Formula; Symmetry; System; experiment; Method; Remark; Result
tetragonal CuAlSe2; P42/m; Zn_{Cu}, 1 in every 8 substituted; -; LDA; -; "total magnetization of the cell 1 Bohr magnetons; highest spin magnetic moment among all atomic sites 0.465 Bohr magnetons"
Ca2MgCu4; I4/mcm; -; -; PET-OMAD-S (machine-learned potential); -; "elastic stiffness constant C44 21.10 GPa; Poisson's ratio (Voigt–Reuss–Hill average) 0.413; aggregate compressional wave velocity VP 3.843 km/s; transverse sound velocity vt of the polycrystalline aggregate 1.478 km/s; Debye characteristic temperature from elastic data 183.9 K"
orthorhombic TaPdTe5; Cmcm; -; -; HSE12; -; average DOS within approximately ±0.4 eV of the Fermi level 0.219 states/eV per atom
cubic MnHfF6; Fm-3m; Hf_{i}[0], 32-atom host supercell; -; HISS; doubtful; computed largest spacing between adjacent energy levels near the Fermi level 2.876 eV
Ga7P3As3Sb; Imm2; Fe substituting for Ga (site 7 of 7), 1 in 14; -; PBEsol; doubtful: the moment doesn't fit the electron count, so bands are partly filled on this k-mesh; "total magnetization of the cell 3.566 Bohr magnetons; highest spin magnetic moment among all atomic sites 2.721 Bohr magnetons"
hexagonal V3S4; P63/m; B_{S} (6-fold site), 1 in every 16 substituted; -; N12; -; average DOS within approximately ±0.4 eV of the Fermi level 0.625 states/eV per atom
tetragonal Al2GeS; I-42d; -; -; EV93; -; "relative permittivity εr (electronic contribution, averaged over directions) 9.182; zero-frequency electronic refractive index (directional average) 3.030"
Ca5MgGa2; Fmmm; Cd substituting for Ca (14-fold site), 1 in 20; -; TM; -; average DOS within approximately ±0.4 eV of the Fermi level 0.830 states/eV per atom
tetragonal Sc2IrAl; P4/mmm; -; -; PBEsol; -; "elastic stiffness constant C13 95.19 GPa; elastic stiffness constant C33 135.3 GPa; elastic stiffness constant C44 86.10 GPa; Poisson's ratio (Voigt–Reuss–Hill average) 0.380"
orthorhombic Ti3Fe5RuGe3; Imm2; -; -; PET-OMat-S+D3(BJ) (machine-learned potential); -; cell volume per atom 12.0 Å3/atom
tetragonal Au5Ag4(1 0 0) slab; I4/mmm; film thickness 8.6 Å; -; PBEsol; -; computed VBM–CBM gap 0.00 eV
monoclinic KP2BiS6; P21; V_{P}[0] (site 2 of 2), 40-atom host supercell; KP2BiS6 (P21): optical gap 2.3 eV (give or take 0.1, at room temperature, by diffuse reflectance, on a powder); HISS; -; "computed largest spacing between adjacent energy levels near the Fermi level 2.107 eV; computed energy gap between occupied and unoccupied states 2.107 eV; total magnetization of the cell 1 Bohr magnetons; highest spin magnetic moment among all atomic sites 0.527 Bohr magnetons"
orthorhombic Lu5Ga3O; Fmmm; V_{Lu}[0] (4-fold site), 36-site supercell, all Δμ = 0 relative to the elemental phases; -; r²SCAN; -; defect formation enthalpy ΔHf 2.61 eV
hexagonal La3CuGeS7; P63; Bi_{S} (site 2 of 3), 1 in every 14 substituted; undoped La3CuGeS7 (P63): band gap 2.57 eV; HSEsol; doubtful: a hybrid seldom loses a moment, so this one has probably kept a false state from its start; "computed largest spacing between adjacent energy levels near the Fermi level 1.383 eV; computed energy gap between occupied and unoccupied states 0.000 eV; total magnetization of the cell 0.000 Bohr magnetons; highest spin magnetic moment among all atomic sites 0.000 Bohr magnetons"
tetragonal Yb2Pd2In; P4/mbm; V_{Pd}[0], 40-atom host supercell; -; MVS; -; average DOS within approximately ±0.4 eV of the Fermi level 0.434 states/eV per atom
tetragonal Zr2PdAu3; P4mm; Pd_{Au}[0] (next to 5 Au and 5 Zr), 24-atom host supercell; -; r²SCAN; -; average DOS within approximately ±0.4 eV of the Fermi level 0.383 states/eV per atom
Ga2AsSb; P1; P substituting for Sb (site 3 of 4), 1 in 8; undoped GaAs0.5Sb0.5 (alloy, F-43m): band gap 0.81 eV; HSE06; -; "computed largest spacing between adjacent energy levels near the Fermi level 0.832 eV; computed energy gap between occupied and unoccupied states 0.832 eV"
orthorhombic Rb2AgVSe4(1 0 0) slab; Fddd; film thickness 5.9 Å; -; r2SCAN+rVV10; -; net spin moment 0.12 Bohr magnetons per atom
orthorhombic SbPS4(1 1 0) slab; C2221; film thickness 10.9 Å; -; LDA; doubtful: the cells may differ in a second way, such as a distortion that only some of them made, so their differences needn't come from the stated change; conduction band minimum below the vacuum level 4.33 eV
monoclinic Ba4Ca5Se3Te6; C2; -; -; LDA; -; cell volume per atom 32.6 Å3/atom
A15 V3Co; -; Ru_{Co}, 1 in every 8 substituted; -; r²SCAN; -; average DOS within approximately ±0.4 eV of the Fermi level 0.883 states/eV per atom
hexagonal Zr6FeAs2; P-62m; Pb_{As}, 1 in every 6 substituted; -; MS1; -; average DOS within approximately ±0.4 eV of the Fermi level 0.912 states/eV per atom
monoclinic SnGeO3; P21/c; two-dimensional (2D) nanosheet, thickness 1 layer; -; vdW-DF3-opt2; -; conduction band minimum below the vacuum level 3.78 eV
cubic ordered Mg0.25Zn0.75Se; P-43m; V_{Se}[0], 32-site supercell, all Δμ = 0 relative to the elemental phases; -; HSE06; doubtful: it includes the strain energy of another functional's geometry; defect formation enthalpy ΔHf 3.87 eV